Formula, Symmetry, System, Method, Theoretical energy band gap [eV], experimental value
Sr2CuInO3S, #129, -, HSE, 2.0, "band gap = 2.29 eV (powder, diffuse reflectance)"
N, #15, at 6 GPa, rVV10, 6.3, "N2 (Pa-3): optical gap = 8.5 eV (film, 6 K, VUV absorption)"